At the DFT-PBE level, In substituting for Zn in Mg4ZnO5 (R-3m) (1 in 4) (remark: doubtful) shows a net spin magnetisation per cell of 0.121 μ_B and a largest single-site spin moment (m_max) of 0.012 μ_B.
At the DFT-PBE level, YBa2Cu3O7 (Pmmm) shows a unit cell dimension a of 3.847 Å, a b-axis length of 3.931 Å and a length of lattice vector c of 11.82 Å. In the lab, it shows a = 3.813, b = 3.881, c = 11.63 Å (diffraction, on the paper's own axes).
At the DFT-PBEsol level, the AlGaN₃Sc(11-20) surface (P3m1, no. 156) (t_film = 7.6 Å) shows an E_vac − E_VBM of 4.20 eV.
According to PBE+D3(BJ), the neutral sulfur vacancy (VS) (site 5 of 7) in S₇SeTaW₃ (P3m1, no. 156) (36-atom supercell) has a mean radial shift ⟨Δr⟩ of the defect's first neighbours (negative if inward) of -0.025 Å and a largest atomic shift in the host crystal of 0.035 Å.
According to DFT-PBE, the CdHg₂SeTe₂(11-20) surface (P3m1, no. 156) (t_film = 6.9 Å) has a surface energy per unit area of 0.15 J m⁻².
According to PBE+D3(BJ), a neutral As-on-Al antisite (site 1 of 3) in Ga3Al3P4As2 (Pmm2) (24-atom cell, from the pure elements) has an E_f of 2.59 eV.
At the optB88-vdW level, a sheet of SSeSn (P3m1, no. 156) (layer count 2) (remark: doubtful) shows an electron affinity χ of 5.44 eV.
At the r2SCAN+D3(BJ) level, fluorine on the oxygen site (FO) (site 1 of 4) in CdO₆Sn₅ (Pmm2, no. 25) (substituted fraction x = 1/12) shows a unit cell dimension a of 3.672 Å, a b-axis length of 11.73 Å, a length of lattice vector c of 4.727 Å, an average distance from the impurity site to the 4 nearest atoms of 2.369 Å and an atomic volume change ΔΩ/Ω_0 of 0.925 %.